- YAl$_3$N$_4$ (Cm): DFT-r2SCAN r2SCAN-BTE κ$_l$ ∥ a at room temperature 23.85 W/(m K), r2SCAN lattice thermal conductivity κ$_L$ in the b direction at room temperature from the phonon Boltzmann equation 44.30 W/(m K), κ$_L$ along c at room temperature (r2SCAN-BTE) 21.61 W/(m K), phonon mean free path at 50% cumulative lattice thermal conductivity at room temperature (BTE, r2SCAN) 62.2 nm, isotropic average of the lattice thermal conductivity tensor at room temperature without isotopic disorder (phonon Boltzmann equation, r2SCAN meta-GGA) 29.35 W/(m K), τ$_{4ph}$⁻¹/τ$_{tot}$⁻¹ for heat-carrying modes (r2SCAN-BTE, T = 300 K) 2.0 %
- Cu$_2$ZnSiSeS$_3$ (Cm): DFT-r2SCAN r2SCAN-BTE κ$_l$ ∥ a at room temperature 7.32 W/(m K), r2SCAN lattice thermal conductivity κ$_L$ in the b direction at room temperature from the phonon Boltzmann equation 6.44 W/(m K), κ$_L$ along c at room temperature (r2SCAN-BTE) 6.52 W/(m K), phonon mean free path at 50% cumulative lattice thermal conductivity at room temperature (BTE, r2SCAN) 155.2 nm, isotropic average of the lattice thermal conductivity tensor at room temperature without isotopic disorder (phonon Boltzmann equation, r2SCAN meta-GGA) 6.83 W/(m K), τ$_{4ph}$⁻¹/τ$_{tot}$⁻¹ for heat-carrying modes (r2SCAN-BTE, T = 300 K) 13.2 %
- AgHg2AlS4 (I-4): DFT-r2SCAN r2SCAN-BTE κ$_l$ ∥ a at room temperature 0.48 W/(m K), r2SCAN lattice thermal conductivity κ$_L$ in the b direction at room temperature from the phonon Boltzmann equation 0.48 W/(m K), κ$_L$ along c at room temperature (r2SCAN-BTE) 0.41 W/(m K), phonon mean free path at 50% cumulative lattice thermal conductivity at room temperature (BTE, r2SCAN) 8.3 nm, isotropic average of the lattice thermal conductivity tensor at room temperature without isotopic disorder (phonon Boltzmann equation, r2SCAN meta-GGA) 0.46 W/(m K), τ$_{4ph}$⁻¹/τ$_{tot}$⁻¹ for heat-carrying modes (r2SCAN-BTE, T = 300 K) 36.8 %
- MgBeGe$_2$As$_4$ (I$\bar{4}$): r2SCAN+rVV10 r2SCAN-BTE κ$_l$ ∥ a at room temperature 24.33 W/(m K), r2SCAN lattice thermal conductivity κ$_L$ in the b direction at room temperature from the phonon Boltzmann equation 24.33 W/(m K), κ$_L$ along c at room temperature (r2SCAN-BTE) 22.54 W/(m K), phonon mean free path at 50% cumulative lattice thermal conductivity at room temperature (BTE, r2SCAN) 373.6 nm, isotropic average of the lattice thermal conductivity tensor at room temperature without isotopic disorder (phonon Boltzmann equation, r2SCAN meta-GGA) 24.30 W/(m K), τ$_{4ph}$⁻¹/τ$_{tot}$⁻¹ for heat-carrying modes (r2SCAN-BTE, T = 300 K) 9.0 %
- Ga4SnSb2Se (I-42m): DFT-r2SCAN r2SCAN-BTE κ$_l$ ∥ a at room temperature 10.34 W/(m K), r2SCAN lattice thermal conductivity κ$_L$ in the b direction at room temperature from the phonon Boltzmann equation 10.34 W/(m K), κ$_L$ along c at room temperature (r2SCAN-BTE) 8.67 W/(m K), phonon mean free path at 50% cumulative lattice thermal conductivity at room temperature (BTE, r2SCAN) 129.8 nm, isotropic average of the lattice thermal conductivity tensor at room temperature without isotopic disorder (phonon Boltzmann equation, r2SCAN meta-GGA) 9.95 W/(m K), τ$_{4ph}$⁻¹/τ$_{tot}$⁻¹ for heat-carrying modes (r2SCAN-BTE, T = 300 K) 11.7 %
- Mg5CdS6 (C2/m): DFT-r2SCAN r2SCAN-BTE κ$_l$ ∥ a at room temperature 4.48 W/(m K), r2SCAN lattice thermal conductivity κ$_L$ in the b direction at room temperature from the phonon Boltzmann equation 4.30 W/(m K), κ$_L$ along c at room temperature (r2SCAN-BTE) 4.69 W/(m K), phonon mean free path at 50% cumulative lattice thermal conductivity at room temperature (BTE, r2SCAN) 22.7 nm, isotropic average of the lattice thermal conductivity tensor at room temperature without isotopic disorder (phonon Boltzmann equation, r2SCAN meta-GGA) 4.48 W/(m K), τ$_{4ph}$⁻¹/τ$_{tot}$⁻¹ for heat-carrying modes (r2SCAN-BTE, T = 300 K) 12.5 %
- Cu$_2$GaAlTe$_2$S$_2$ (C2): DFT-r2SCAN r2SCAN-BTE κ$_l$ ∥ a at room temperature 5.05 W/(m K), r2SCAN lattice thermal conductivity κ$_L$ in the b direction at room temperature from the phonon Boltzmann equation 5.01 W/(m K), κ$_L$ along c at room temperature (r2SCAN-BTE) 5.33 W/(m K), phonon mean free path at 50% cumulative lattice thermal conductivity at room temperature (BTE, r2SCAN) 120.9 nm, isotropic average of the lattice thermal conductivity tensor at room temperature without isotopic disorder (phonon Boltzmann equation, r2SCAN meta-GGA) 5.16 W/(m K), τ$_{4ph}$⁻¹/τ$_{tot}$⁻¹ for heat-carrying modes (r2SCAN-BTE, T = 300 K) 13.8 %
- Zn$_3$BeTe$_4$ (P$\bar{4}$3m): DFT-r2SCAN r2SCAN-BTE κ$_l$ ∥ a at room temperature 15.30 W/(m K), r2SCAN lattice thermal conductivity κ$_L$ in the b direction at room temperature from the phonon Boltzmann equation 15.30 W/(m K), κ$_L$ along c at room temperature (r2SCAN-BTE) 15.30 W/(m K), phonon mean free path at 50% cumulative lattice thermal conductivity at room temperature (BTE, r2SCAN) 198.0 nm, isotropic average of the lattice thermal conductivity tensor at room temperature without isotopic disorder (phonon Boltzmann equation, r2SCAN meta-GGA) 16.15 W/(m K), τ$_{4ph}$⁻¹/τ$_{tot}$⁻¹ for heat-carrying modes (r2SCAN-BTE, T = 300 K) 15.0 %
- RbScS$_2$ (P6$_3$/mmc): DFT-r2SCAN r2SCAN-BTE κ$_l$ ∥ a at room temperature 5.04 W/(m K), r2SCAN lattice thermal conductivity κ$_L$ in the b direction at room temperature from the phonon Boltzmann equation 5.04 W/(m K), κ$_L$ along c at room temperature (r2SCAN-BTE) 3.40 W/(m K), phonon mean free path at 50% cumulative lattice thermal conductivity at room temperature (BTE, r2SCAN) 17.4 nm, isotropic average of the lattice thermal conductivity tensor at room temperature without isotopic disorder (phonon Boltzmann equation, r2SCAN meta-GGA) 4.52 W/(m K), τ$_{4ph}$⁻¹/τ$_{tot}$⁻¹ for heat-carrying modes (r2SCAN-BTE, T = 300 K) 7.0 %
- Cu$_2$CdGeTe$_2$S$_2$ (C2): r2SCAN+rVV10 r2SCAN-BTE κ$_l$ ∥ a at room temperature 3.94 W/(m K), r2SCAN lattice thermal conductivity κ$_L$ in the b direction at room temperature from the phonon Boltzmann equation 4.13 W/(m K), κ$_L$ along c at room temperature (r2SCAN-BTE) 4.14 W/(m K), phonon mean free path at 50% cumulative lattice thermal conductivity at room temperature (BTE, r2SCAN) 131.1 nm, isotropic average of the lattice thermal conductivity tensor at room temperature without isotopic disorder (phonon Boltzmann equation, r2SCAN meta-GGA) 4.03 W/(m K), τ$_{4ph}$⁻¹/τ$_{tot}$⁻¹ for heat-carrying modes (r2SCAN-BTE, T = 300 K) 13.6 %
- MgHgZn2O4 (I-42m): DFT-r2SCAN r2SCAN-BTE κ$_l$ ∥ a at room temperature 4.85 W/(m K), r2SCAN lattice thermal conductivity κ$_L$ in the b direction at room temperature from the phonon Boltzmann equation 4.85 W/(m K), κ$_L$ along c at room temperature (r2SCAN-BTE) 2.94 W/(m K), phonon mean free path at 50% cumulative lattice thermal conductivity at room temperature (BTE, r2SCAN) 12.4 nm, isotropic average of the lattice thermal conductivity tensor at room temperature without isotopic disorder (phonon Boltzmann equation, r2SCAN meta-GGA) 4.35 W/(m K), τ$_{4ph}$⁻¹/τ$_{tot}$⁻¹ for heat-carrying modes (r2SCAN-BTE, T = 300 K) 25.0 %
- Mg6GeO8 (Fm-3m): DFT-r2SCAN r2SCAN-BTE κ$_l$ ∥ a at room temperature 14.85 W/(m K), r2SCAN lattice thermal conductivity κ$_L$ in the b direction at room temperature from the phonon Boltzmann equation 14.85 W/(m K), κ$_L$ along c at room temperature (r2SCAN-BTE) 14.85 W/(m K), phonon mean free path at 50% cumulative lattice thermal conductivity at room temperature (BTE, r2SCAN) 53.5 nm, isotropic average of the lattice thermal conductivity tensor at room temperature without isotopic disorder (phonon Boltzmann equation, r2SCAN meta-GGA) 15.37 W/(m K), τ$_{4ph}$⁻¹/τ$_{tot}$⁻¹ for heat-carrying modes (r2SCAN-BTE, T = 300 K) 3.2 %
- PbGe$_4$O$_9$ (lead tetragermanate) (C2): DFT-r2SCAN r2SCAN-BTE κ$_l$ ∥ a at room temperature 3.24 W/(m K), r2SCAN lattice thermal conductivity κ$_L$ in the b direction at room temperature from the phonon Boltzmann equation 2.44 W/(m K), κ$_L$ along c at room temperature (r2SCAN-BTE) 4.89 W/(m K), phonon mean free path at 50% cumulative lattice thermal conductivity at room temperature (BTE, r2SCAN) 8.6 nm, isotropic average of the lattice thermal conductivity tensor at room temperature without isotopic disorder (phonon Boltzmann equation, r2SCAN meta-GGA) 3.45 W/(m K), τ$_{4ph}$⁻¹/τ$_{tot}$⁻¹ for heat-carrying modes (r2SCAN-BTE, T = 300 K) 6.9 %
- SrCa(O2)2 (C2): r2SCAN+rVV10 r2SCAN-BTE κ$_l$ ∥ a at room temperature 5.95 W/(m K), r2SCAN lattice thermal conductivity κ$_L$ in the b direction at room temperature from the phonon Boltzmann equation 5.36 W/(m K), κ$_L$ along c at room temperature (r2SCAN-BTE) 5.09 W/(m K), phonon mean free path at 50% cumulative lattice thermal conductivity at room temperature (BTE, r2SCAN) 20.2 nm, isotropic average of the lattice thermal conductivity tensor at room temperature without isotopic disorder (phonon Boltzmann equation, r2SCAN meta-GGA) 5.52 W/(m K), τ$_{4ph}$⁻¹/τ$_{tot}$⁻¹ for heat-carrying modes (r2SCAN-BTE, T = 300 K) 15.0 %
- TiSbO$_4$ (P$\bar{1}$): DFT-r2SCAN r2SCAN-BTE κ$_l$ ∥ a at room temperature 3.01 W/(m K), r2SCAN lattice thermal conductivity κ$_L$ in the b direction at room temperature from the phonon Boltzmann equation 2.12 W/(m K), κ$_L$ along c at room temperature (r2SCAN-BTE) 2.45 W/(m K), phonon mean free path at 50% cumulative lattice thermal conductivity at room temperature (BTE, r2SCAN) 14.3 nm, isotropic average of the lattice thermal conductivity tensor at room temperature without isotopic disorder (phonon Boltzmann equation, r2SCAN meta-GGA) 2.54 W/(m K), τ$_{4ph}$⁻¹/τ$_{tot}$⁻¹ for heat-carrying modes (r2SCAN-BTE, T = 300 K) 14.8 %
- ordered ZnTe$_{0.8}$Se$_{0.2}$ (Imm2): r2SCAN+rVV10 r2SCAN-BTE κ$_l$ ∥ a at room temperature 12.16 W/(m K), r2SCAN lattice thermal conductivity κ$_L$ in the b direction at room temperature from the phonon Boltzmann equation 10.32 W/(m K), κ$_L$ along c at room temperature (r2SCAN-BTE) 11.35 W/(m K), phonon mean free path at 50% cumulative lattice thermal conductivity at room temperature (BTE, r2SCAN) 193.8 nm, isotropic average of the lattice thermal conductivity tensor at room temperature without isotopic disorder (phonon Boltzmann equation, r2SCAN meta-GGA) 11.59 W/(m K), τ$_{4ph}$⁻¹/τ$_{tot}$⁻¹ for heat-carrying modes (r2SCAN-BTE, T = 300 K) 15.3 %
- kesterite Cu$_2$BeSnSe$_4$: r2SCAN+rVV10 r2SCAN-BTE κ$_l$ ∥ a at room temperature 6.56 W/(m K), r2SCAN lattice thermal conductivity κ$_L$ in the b direction at room temperature from the phonon Boltzmann equation 6.56 W/(m K), κ$_L$ along c at room temperature (r2SCAN-BTE) 6.49 W/(m K), phonon mean free path at 50% cumulative lattice thermal conductivity at room temperature (BTE, r2SCAN) 116.2 nm, isotropic average of the lattice thermal conductivity tensor at room temperature without isotopic disorder (phonon Boltzmann equation, r2SCAN meta-GGA) 6.64 W/(m K), τ$_{4ph}$⁻¹/τ$_{tot}$⁻¹ for heat-carrying modes (r2SCAN-BTE, T = 300 K) 14.9 %
- AcTaO$_4$ (Cmc2$_1$): DFT-r2SCAN r2SCAN-BTE κ$_l$ ∥ a at room temperature 5.31 W/(m K), r2SCAN lattice thermal conductivity κ$_L$ in the b direction at room temperature from the phonon Boltzmann equation 1.42 W/(m K), κ$_L$ along c at room temperature (r2SCAN-BTE) 2.55 W/(m K), phonon mean free path at 50% cumulative lattice thermal conductivity at room temperature (BTE, r2SCAN) 6.7 nm, isotropic average of the lattice thermal conductivity tensor at room temperature without isotopic disorder (phonon Boltzmann equation, r2SCAN meta-GGA) 3.09 W/(m K), τ$_{4ph}$⁻¹/τ$_{tot}$⁻¹ for heat-carrying modes (r2SCAN-BTE, T = 300 K) 10.2 %
- Ge3AsP2 (C2/m): r2SCAN+rVV10 r2SCAN-BTE κ$_l$ ∥ a at room temperature 6.97 W/(m K), r2SCAN lattice thermal conductivity κ$_L$ in the b direction at room temperature from the phonon Boltzmann equation 38.88 W/(m K), κ$_L$ along c at room temperature (r2SCAN-BTE) 9.80 W/(m K), phonon mean free path at 50% cumulative lattice thermal conductivity at room temperature (BTE, r2SCAN) 113.5 nm, isotropic average of the lattice thermal conductivity tensor at room temperature without isotopic disorder (phonon Boltzmann equation, r2SCAN meta-GGA) 21.69 W/(m K), τ$_{4ph}$⁻¹/τ$_{tot}$⁻¹ for heat-carrying modes (r2SCAN-BTE, T = 300 K) 6.0 %
- Cu2CdSiTe2Se2 (Fmm2): r2SCAN+rVV10 r2SCAN-BTE κ$_l$ ∥ a at room temperature 3.44 W/(m K), r2SCAN lattice thermal conductivity κ$_L$ in the b direction at room temperature from the phonon Boltzmann equation 3.35 W/(m K), κ$_L$ along c at room temperature (r2SCAN-BTE) 2.79 W/(m K), phonon mean free path at 50% cumulative lattice thermal conductivity at room temperature (BTE, r2SCAN) 98.9 nm, isotropic average of the lattice thermal conductivity tensor at room temperature without isotopic disorder (phonon Boltzmann equation, r2SCAN meta-GGA) 3.22 W/(m K), τ$_{4ph}$⁻¹/τ$_{tot}$⁻¹ for heat-carrying modes (r2SCAN-BTE, T = 300 K) 17.0 %
- AgCd$_2$AlTe$_4$ (I$\bar{4}$2m): DFT-r2SCAN r2SCAN-BTE κ$_l$ ∥ a at room temperature 2.33 W/(m K), r2SCAN lattice thermal conductivity κ$_L$ in the b direction at room temperature from the phonon Boltzmann equation 2.33 W/(m K), κ$_L$ along c at room temperature (r2SCAN-BTE) 2.30 W/(m K), phonon mean free path at 50% cumulative lattice thermal conductivity at room temperature (BTE, r2SCAN) 115.0 nm, isotropic average of the lattice thermal conductivity tensor at room temperature without isotopic disorder (phonon Boltzmann equation, r2SCAN meta-GGA) 2.33 W/(m K), τ$_{4ph}$⁻¹/τ$_{tot}$⁻¹ for heat-carrying modes (r2SCAN-BTE, T = 300 K) 23.8 %
- 3R-copper scandium oxide: DFT-r2SCAN r2SCAN-BTE κ$_l$ ∥ a at room temperature 19.24 W/(m K), r2SCAN lattice thermal conductivity κ$_L$ in the b direction at room temperature from the phonon Boltzmann equation 19.24 W/(m K), κ$_L$ along c at room temperature (r2SCAN-BTE) 28.85 W/(m K), phonon mean free path at 50% cumulative lattice thermal conductivity at room temperature (BTE, r2SCAN) 70.8 nm, isotropic average of the lattice thermal conductivity tensor at room temperature without isotopic disorder (phonon Boltzmann equation, r2SCAN meta-GGA) 22.89 W/(m K), τ$_{4ph}$⁻¹/τ$_{tot}$⁻¹ for heat-carrying modes (r2SCAN-BTE, T = 300 K) 19.0 %
- KAgZrTe$_3$ (P2$_1$/m): r2SCAN+rVV10 r2SCAN-BTE κ$_l$ ∥ a at room temperature 0.56 W/(m K), r2SCAN lattice thermal conductivity κ$_L$ in the b direction at room temperature from the phonon Boltzmann equation 1.76 W/(m K), κ$_L$ along c at room temperature (r2SCAN-BTE) 0.78 W/(m K), phonon mean free path at 50% cumulative lattice thermal conductivity at room temperature (BTE, r2SCAN) 18.3 nm, isotropic average of the lattice thermal conductivity tensor at room temperature without isotopic disorder (phonon Boltzmann equation, r2SCAN meta-GGA) 1.09 W/(m K), τ$_{4ph}$⁻¹/τ$_{tot}$⁻¹ for heat-carrying modes (r2SCAN-BTE, T = 300 K) 9.5 %
- 9R perovskite barium metasilicate: DFT-r2SCAN r2SCAN-BTE κ$_l$ ∥ a at room temperature 3.32 W/(m K), r2SCAN lattice thermal conductivity κ$_L$ in the b direction at room temperature from the phonon Boltzmann equation 3.32 W/(m K), κ$_L$ along c at room temperature (r2SCAN-BTE) 5.87 W/(m K), phonon mean free path at 50% cumulative lattice thermal conductivity at room temperature (BTE, r2SCAN) 26.3 nm, isotropic average of the lattice thermal conductivity tensor at room temperature without isotopic disorder (phonon Boltzmann equation, r2SCAN meta-GGA) 4.18 W/(m K), τ$_{4ph}$⁻¹/τ$_{tot}$⁻¹ for heat-carrying modes (r2SCAN-BTE, T = 300 K) 5.9 %
- ordered Cd$_{0.5}$Zn$_{0.5}$S (P$\bar{4}$m2): DFT-r2SCAN r2SCAN-BTE κ$_l$ ∥ a at room temperature 14.47 W/(m K), r2SCAN lattice thermal conductivity κ$_L$ in the b direction at room temperature from the phonon Boltzmann equation 14.47 W/(m K), κ$_L$ along c at room temperature (r2SCAN-BTE) 13.31 W/(m K), phonon mean free path at 50% cumulative lattice thermal conductivity at room temperature (BTE, r2SCAN) 166.1 nm, isotropic average of the lattice thermal conductivity tensor at room temperature without isotopic disorder (phonon Boltzmann equation, r2SCAN meta-GGA) 15.02 W/(m K), τ$_{4ph}$⁻¹/τ$_{tot}$⁻¹ for heat-carrying modes (r2SCAN-BTE, T = 300 K) 22.6 %
- AgMg$_2$InS$_4$ (Cm): r2SCAN+rVV10 r2SCAN-BTE κ$_l$ ∥ a at room temperature 1.06 W/(m K), r2SCAN lattice thermal conductivity κ$_L$ in the b direction at room temperature from the phonon Boltzmann equation 2.36 W/(m K), κ$_L$ along c at room temperature (r2SCAN-BTE) 1.52 W/(m K), phonon mean free path at 50% cumulative lattice thermal conductivity at room temperature (BTE, r2SCAN) 5.5 nm, isotropic average of the lattice thermal conductivity tensor at room temperature without isotopic disorder (phonon Boltzmann equation, r2SCAN meta-GGA) 1.63 W/(m K), r2SCAN+rVV10 four-phonon scattering fraction for heat-carrying modes at room temperature 27.9 %
- ZnScGaO$_4$ (R3m): DFT-r2SCAN r2SCAN-BTE κ$_l$ ∥ a at room temperature 16.94 W/(m K), r2SCAN lattice thermal conductivity κ$_L$ in the b direction at room temperature from the phonon Boltzmann equation 16.94 W/(m K), κ$_L$ along c at room temperature (r2SCAN-BTE) 9.91 W/(m K), phonon mean free path at 50% cumulative lattice thermal conductivity at room temperature (BTE, r2SCAN) 73.3 nm, isotropic average of the lattice thermal conductivity tensor at room temperature without isotopic disorder (phonon Boltzmann equation, r2SCAN meta-GGA) 14.88 W/(m K), τ$_{4ph}$⁻¹/τ$_{tot}$⁻¹ for heat-carrying modes (r2SCAN-BTE, T = 300 K) 6.7 %
- Cs$_2$Sb$_4$O$_{11}$ (C2/m): DFT-r2SCAN r2SCAN-BTE κ$_l$ ∥ a at room temperature 2.25 W/(m K), r2SCAN lattice thermal conductivity κ$_L$ in the b direction at room temperature from the phonon Boltzmann equation 2.41 W/(m K), κ$_L$ along c at room temperature (r2SCAN-BTE) 2.88 W/(m K), phonon mean free path at 50% cumulative lattice thermal conductivity at room temperature (BTE, r2SCAN) 11.9 nm, isotropic average of the lattice thermal conductivity tensor at room temperature without isotopic disorder (phonon Boltzmann equation, r2SCAN meta-GGA) 2.53 W/(m K), τ$_{4ph}$⁻¹/τ$_{tot}$⁻¹ for heat-carrying modes (r2SCAN-BTE, T = 300 K) 8.4 %
- Ag$_3$Hg$_2$In$_3$Te$_8$ (P$\bar{4}$): r2SCAN+rVV10 r2SCAN-BTE κ$_l$ ∥ a at room temperature 0.74 W/(m K), r2SCAN lattice thermal conductivity κ$_L$ in the b direction at room temperature from the phonon Boltzmann equation 0.74 W/(m K), κ$_L$ along c at room temperature (r2SCAN-BTE) 0.60 W/(m K), phonon mean free path at 50% cumulative lattice thermal conductivity at room temperature (BTE, r2SCAN) 29.6 nm, isotropic average of the lattice thermal conductivity tensor at room temperature without isotopic disorder (phonon Boltzmann equation, r2SCAN meta-GGA) 0.69 W/(m K), τ$_{4ph}$⁻¹/τ$_{tot}$⁻¹ for heat-carrying modes (r2SCAN-BTE, T = 300 K) 35.0 %
- rhombohedral perovskite BiAlO$_3$: DFT-r2SCAN r2SCAN-BTE κ$_l$ ∥ a at room temperature 4.59 W/(m K), r2SCAN lattice thermal conductivity κ$_L$ in the b direction at room temperature from the phonon Boltzmann equation 4.59 W/(m K), κ$_L$ along c at room temperature (r2SCAN-BTE) 4.80 W/(m K), phonon mean free path at 50% cumulative lattice thermal conductivity at room temperature (BTE, r2SCAN) 40.0 nm, isotropic average of the lattice thermal conductivity tensor at room temperature without isotopic disorder (phonon Boltzmann equation, r2SCAN meta-GGA) 4.66 W/(m K), τ$_{4ph}$⁻¹/τ$_{tot}$⁻¹ for heat-carrying modes (r2SCAN-BTE, T = 300 K) 16.1 %
- Cu$_2$O (dicopper oxide) (Pn$\bar{3}$m): DFT-r2SCAN r2SCAN-BTE κ$_l$ ∥ a at room temperature 3.86 W/(m K), r2SCAN lattice thermal conductivity κ$_L$ in the b direction at room temperature from the phonon Boltzmann equation 3.86 W/(m K), κ$_L$ along c at room temperature (r2SCAN-BTE) 3.86 W/(m K), phonon mean free path at 50% cumulative lattice thermal conductivity at room temperature (BTE, r2SCAN) 6.3 nm, isotropic average of the lattice thermal conductivity tensor at room temperature without isotopic disorder (phonon Boltzmann equation, r2SCAN meta-GGA) 3.91 W/(m K), τ$_{4ph}$⁻¹/τ$_{tot}$⁻¹ for heat-carrying modes (r2SCAN-BTE, T = 300 K) 27.0 % [measured: thermal conductivity = 5 W/(m K) (300 K), thermal conductivity = 5.58 W/(m K) (cuprite, 299 K)]
- SrB2S4 (P21/c): DFT-r2SCAN r2SCAN-BTE κ$_l$ ∥ a at room temperature 1.79 W/(m K), r2SCAN lattice thermal conductivity κ$_L$ in the b direction at room temperature from the phonon Boltzmann equation 2.06 W/(m K), κ$_L$ along c at room temperature (r2SCAN-BTE) 2.89 W/(m K), phonon mean free path at 50% cumulative lattice thermal conductivity at room temperature (BTE, r2SCAN) 19.4 nm, isotropic average of the lattice thermal conductivity tensor at room temperature without isotopic disorder (phonon Boltzmann equation, r2SCAN meta-GGA) 2.18 W/(m K), τ$_{4ph}$⁻¹/τ$_{tot}$⁻¹ for heat-carrying modes (r2SCAN-BTE, T = 300 K) 7.0 %